Calculations on sodium gallium antimonide (NaGaSb₄) in F222, #22 with r2SCAN+rVV10 yield a volume of 31.8 Å³/atom.
With LDA, we obtain for lutetium silver silicide (Lu₂AgSi₃) in Imm2, #44 a volume of 17.9 Å³/atom.
With r²SCAN, we obtain for the Ca-Tl compound CaTl₂ in P6₃/mmc, #194 a volume of 28.9 Å³/atom.
In the lab, TaB2 (P6/mmm) shows a volume of 8.90 Å³/atom (diffraction). Calculations on tantalum boride (TaB₂) in R-3m, #166 with PBEsol yield a volume of 9.3 Å³/atom.
Calculations on LiAg3Si2O6 in P21 with r2SCAN+rVV10 yield a volume of 12.2 Å³/atom.
Calculations on ordered Mg₀.₇₅Zn₀.₂₅O₂ in R-3, #148 with r²SCAN yield a volume of 9.5 Å³/atom.
Calculations on nickel tin arsenide (Ni₂SnAs) in P-6m2, #187 with r²SCAN yield a volume of 15.5 Å³/atom.
With r2SCAN+rVV10, we obtain for hafnium telluride (Hf₂Te₃) in R-3, #148 a volume of 27.6 Å³/atom.
With HSE06, we obtain for SrCdInSbO6 in R3 a volume of 13.7 Å³/atom.
Calculations on CaZnSnP2 in P63mc with r2SCAN+rVV10 yield a volume of 22.6 Å³/atom.
Experiment gives CaNb2O6 (Pbcn) a volume of 12.41 Å³/atom (diffraction). Calculations on calcium niobium oxide (CaNb₂O₆) in Pbcn, #60 with r²SCAN yield a volume of 12.6 Å³/atom.
Calculations on Be₄GaO₄N in Imm2, #44 with r²SCAN yield a volume of 7.8 Å³/atom.
Calculations on AlV₃O₆F₂ in Pmm2, #25 with HSE06 yield a volume of 10.2 Å³/atom.
With r²SCAN, we obtain for the Li-La-Mg compound LiLa₂Mg₃ in R-3m, #166 a volume of 27.9 Å³/atom.
Calculations on Ca₂OBr₂ in Pnma, #62 with r²SCAN yield a volume of 25.9 Å³/atom.
Calculations on hafnium zirconium carbide (Hf₁₃Zr₄C₈) in P3m1, #156 with r²SCAN yield a volume of 16.6 Å³/atom.